{"compound": "KHSeO3", "space_group": "P-1", "method": "r2SCAN+rVV10", "volume [Å³ per atom]": 14.3}
{"compound": "NaLaMn2O6", "space_group": "R32, rhombohedral", "method": "r2SCAN+U", "volume [Å³ per atom]": 10.6}
{"compound": "YIrPtSi", "space_group": "Cmcm", "method": "r2SCAN meta-GGA", "volume [Å³ per atom]": 18.1}
{"compound": "Ta3Os", "space_group": "I4/mmm, tetragonal", "method": "DFT (PBE)", "volume [Å³ per atom]": 17.0}
{"compound": "2H-TaTe2", "experiment": "TaTe2 (C2/m): volume 26.32 Å³/atom (diffraction)", "method": "r2SCAN+rVV10", "volume [Å³ per atom]": 27.6}
{"compound": "LiMn3O4", "space_group": "I-42m, tetragonal", "method": "r2SCAN+U", "volume [Å³ per atom]": 11.4}
{"compound": "BaPb5", "space_group": "P6/mmm, hexagonal", "method": "r2SCAN+rVV10", "volume [Å³ per atom]": 32.5}
{"compound": "Cr2VF6", "space_group": "C2", "method": "r2SCAN+U", "volume [Å³ per atom]": 12.6}